DFT results

We ran hybrid DFT (HSE06) on a sheet of GaS (at the lattice parameters of GaSe) and found that its computed band gap is 2.2 eV.
We ran DFT-PBE on NbSi4C5 (space group No. 119) (uniaxial strain ∥ [001]: -0.5%) and found that its computed band gap is 0.0 eV.
When RuMnP2 (space group No. 11) (under biaxial strain of -4.5% in the (100) plane, other dimensions fixed) is calculated with DFT-PBEsol, the mean distance to the nearest neighbour is 2.231 Å, the shortest distance from Mn to its first shell of neighbours is 2.212 Å and the longest distance from Mn to its first shell of neighbours is 2.258 Å.
When rutile TiO2 (space group P42/mnm) (-1% biaxial strain in the (001) plane) is calculated with DFT (LDA), the volume is 10 Å³/atom. Measurements on unstrained TiO2 (P42/mnm) find a volume of 10.41 Å³/atom (diffraction).
We ran HSE06@PBE on AgCsO (space group No. 139) (at the lattice parameters of RbAgO) and found that its computed smallest direct gap is 2.795 eV.
When AlGaLu2O6 (space group No. 146) is calculated with DFT-PBEsol, the static dielectric constant is 15.
We ran DFT-PBE on a sheet of PbCl2 and found that its ionization potential is 7.3 eV.
We ran HSE06@PBE on AlGa3In2N6 (space group No. 6) (+0.75% equibiaxial strain in (001)) and found that its computed smallest direct gap is 1.579 eV.
We ran DFT-PBE on Ge3Si3N8 (space group No. 6) (+1.6% equibiaxial strain in (001)) and found that its computed band gap is 2.9 eV.
We ran DFT-PBEsol on cubic BAs (space group F-43m) (+2.25% shear strain between [110] and [001]) and found that its mean distance to the nearest neighbour is 2.055 Å, its shortest distance from B to its first shell of neighbours is 2.055 Å and its longest distance from B to its first shell of neighbours is 2.083 Å.
When WS3 (space group Pm-3m) (+1.5% biaxial strain in the (001) plane) is calculated with DFT-PBEsol, the computed band gap is 0.0 eV.
We ran DFT-PBE on Nb5Zr (space group No. 10) (uniaxial strain ∥ [010]: +1.5%) and found that its lattice constant a is 2.927 Å, its lattice constant b is 4.738 Å, its lattice constant c is 8.144 Å, its density is 8.171 g/cm³, its mean distance to the nearest neighbour is 2.823 Å and its shortest distance from Zr to its first shell of neighbours is 2.927 Å.
When Zn2Ba (space group No. 74) (-3% equibiaxial strain in (001)) is calculated with DFT-PBEsol, the density of states within about 0.2 eV of the Fermi level is 0.646 states/eV per atom.
When cubic perovskite PbRbBr3 is calculated with DFT-PBEsol, the hole mass (harmonic mean over directions) is 0.134 m_e, the shear modulus (Hill average) is 8.07 GPa, the Young's modulus (Hill average) is 21.52 GPa, the elastic constant C11 is 52.41 GPa and the elastic constant C12 is 6.06 GPa.
When PtHfSSe3 (space group No. 156) is calculated with DFT (LDA), the computed smallest direct gap is 0.935 eV.
We ran DFT-PBEsol on BiLiO3 (space group No. 167) and found that its computed band gap is 0.7 eV. When BiLiO3 (Pccn) is measured, the optical gap is 1.8 eV (diffuse reflectance).
We ran DFT-PBEsol on NbZrN2 (space group No. 123) (-0.5% equibiaxial strain in (001)) and found that its density of states within about 0.2 eV of the Fermi level is 0.426 states/eV per atom, its energy relative to the unstrained cell is 1.233 meV/atom and its mean in-plane stress, positive in tension is -3.604 GPa.
We ran mBJ on BiF3 (space group Fm-3m) and found that its computed smallest direct gap is 5.257 eV.
When Ta3HfO8 (space group No. 12) is calculated with DFT-PBEsol, the density is 9.889 g/cm³, the mean distance to the nearest neighbour is 2.026 Å, the lattice constant a is 9.805 Å, the lattice constant b is 5.965 Å, the lattice constant c is 4.877 Å and the β of the conventional cell is 90.61 °.
When HgCdS2 (space group No. 156) is calculated with DFT-PBEsol, the lowest optical phonon at the zone centre (negative if imaginary) is 31.48 cm⁻¹.
We ran DFT (r2SCAN) on NbVLi2O6 (space group No. 148) (remark: doubtful: it includes the strain energy of another functional's geometry) and found that its formation energy is -2.5 eV/atom.
When GaScN2 (space group No. 156) (+3% equibiaxial strain in (11-20)) is calculated with DFT-PBE, the energy relative to the unstrained cell is 17.59 meV/atom and the mean in-plane stress, positive in tension is 7.230 GPa.
When ZrSe2 (space group No. 164) (uniaxial strain ∥ [11-20]: -1.5%) is calculated with GFN1-xTB (tight binding) (remark: doubtful: it relaxed to a cell whose proportions differ from the given one's by over 8%), the volume is 24 Å³/atom.
When Nb2AsP (space group No. 44) (uniaxial strain ∥ [010]: -1.5%) is calculated with DFT-PBEsol, the volume is 16 Å³/atom.
When AgSbO2 (space group No. 12) is calculated with TPSS, the electron effective mass is 0.72 m_e.
We ran SevenNet-l3i5 (machine-learned potential) on Al2GaB2N5 (space group No. 8) and found that its volume is 9 Å³/atom.
We ran DFT-PBEsol on cubic HfSrO3 (space group No. 221) and found that its volume is 14 Å³/atom.
We ran DFT-PBE on a sheet of GeS (under an in-plane biaxial strain of +0.5%) (remark: doubtful: it relaxed to a cell whose proportions differ from the given one's by over 8%) and found that its lowest optical phonon at the zone centre (negative if imaginary) is 88.07 cm⁻¹.
When BaK2GeO4 (space group No. 5) (at the lattice parameters of K2PbGeO4) is calculated with DFT-PBEsol, the hole mass (harmonic mean over directions) is 1.933 m_e.
When a sheet of PdBr2 is calculated with DFT-PBEsol, the work function is 5.3 eV.
We ran r2SCAN+rVV10 on Sn5Ge3O8 (space group Cm) (remark: doubtful: it includes the strain energy of another functional's geometry) and found that its formation energy is -1.2 eV/atom.
We ran DFT (r2SCAN) on Ta2N (space group No. 164) and found that its lowest optical phonon at the zone centre (negative if imaginary) is 95.41 cm⁻¹.